Calculated properties

[AM05] InGaAlSb3 [P3m1], +1% biaxial strain in the (0001) plane: volume = 31 Å³/atom
[PET-OMAD-S (machine-learned potential)] Ge9Si [I-4m2]: bulk modulus = 67 GPa
[PBEsol] orthorhombic hafnium niobium titanium oxide HfNbTi2O8 [Pmmm, orthorhombic], at 8 GPa: density of states within about 0.4 eV of the Fermi level = 0.379 states/eV per atom
[PBEsol] monoclinic HCrO2 [Pm, monoclinic], under uniaxial strain of +2.4% in the [001] direction: volume = 8 Å³/atom; vs measured: unstrained HCrO2 (Pmn21): volume = 7.82 Å³/atom (diffraction)
[PBE] antiperovskite Sc3AlC: bulk modulus = 101 GPa
[AM05] HfZrN2 [P3m1]: volume = 12 Å³/atom
[PBE] NaLiC2 [Imm2], +3% biaxial strain in the (010) plane, other dimensions held: mean distance to the nearest neighbour = 1.833 Å
[PBE] Sr4HgCdGe2 [R-3m], at 1 GPa: theoretical band gap = 0.0 eV
[PW91] hexagonal CsSr2AsCl2 [P-6m2, hexagonal], [0001], [1-100] shear strain component = +2.25%: energy relative to the unstrained cell = 0.460 meV/atom, shear stress = 0.186 GPa
[LDA] rhombohedral lithium vanadium oxide Li8VO6 [R-3, rhombohedral], at 2.5 GPa: density of states within about 0.4 eV of the Fermi level = 0.263 states/eV per atom, spin polarisation near the Fermi level = 98.33 %, largest spin moment on one atom = 0.940 μB
[rVV10] trigonal PbGeSe3 [P3m1, trigonal], biaxial ε∥ = -1.5%, (0001) plane: lattice constant a = 3.942 Å, lattice constant c = 9.616 Å, density = 6.632 g/cm³, mean distance to the nearest neighbour = 2.774 Å, shortest distance from Se to its first shell of neighbours = 2.698 Å, longest distance from Se to its first shell of neighbours = 2.843 Å
[PBE] cubic Ge5C3 [P-43m, cubic], in the unit cell of Si5C3: density of states within about 0.2 eV of the Fermi level = 0.063 states/eV per atom
[PBE+D3(BJ)] hexagonal AlBNSb [P-6m2, hexagonal]: volume = 18 Å³/atom
[PBEsol] orthorhombic GeSiO4 [Cmmm, orthorhombic], biaxial ε∥ = -3%, (001) plane: lattice constant a = 5.880 Å, lattice constant b = 5.945 Å, lattice constant c = 2.839 Å, density = 5.511 g/cm³, mean distance to the nearest neighbour = 1.780 Å, shortest distance from Ge to its first shell of neighbours = 1.855 Å
[PET-OMat-S (machine-learned potential)] GaB2Al3Sb6 [P31m]: elastic constant C44 = 29.04 GPa, Poisson's ratio (Hill average) = 0.255, Vickers hardness (empirical estimate) = 4.948 GPa, longitudinal speed of sound in a polycrystal = 4.554 km/s, transverse speed of sound in a polycrystal = 2.610 km/s, elastic Debye temperature = 291.5 K
[PBE] orthorhombic InAlAsSb [Pmm2, orthorhombic], biaxial ε∥ = +1.2%, (001) plane: lowest optical phonon at the zone centre (negative if imaginary) = 58.74 cm⁻¹